First-principles data

With DFT (r2SCAN), we obtain for Fe12As5 (R32) a mean atomic volume of 13.0 Å³/atom. Experimentally, Fe12As5 (R3) has a volume of 12.74 Å³/atom (diffraction).
With r²SCAN+rVV10, we obtain for Cs2ZnBr4 (Pnma) a mean atomic volume of 36.8 Å³/atom. Experiment gives it a volume of 38.24 Å³/atom (diffraction).
Calculations on SbNS2Cl8 (P21/c) with r²SCAN+rVV10 yield a mean atomic volume of 26.1 Å³/atom.
With r²SCAN+U, we obtain for RbCeMgCl6 (P-31c) a mean atomic volume of 32.9 Å³/atom.
Calculations on TlPuBr5 (C2/c) with r²SCAN+U yield a mean atomic volume of 38.8 Å³/atom.
With DFT (r2SCAN), we obtain for La3Ga4Si2 (C2/m) a mean atomic volume of 22.9 Å³/atom.
Calculations on IrIBr6 (C2/m) with r²SCAN+rVV10 yield a mean atomic volume of 34.2 Å³/atom.
Calculations on TiVMo14 (Cmmm) with DFT (r2SCAN) yield a mean atomic volume of 15.5 Å³/atom.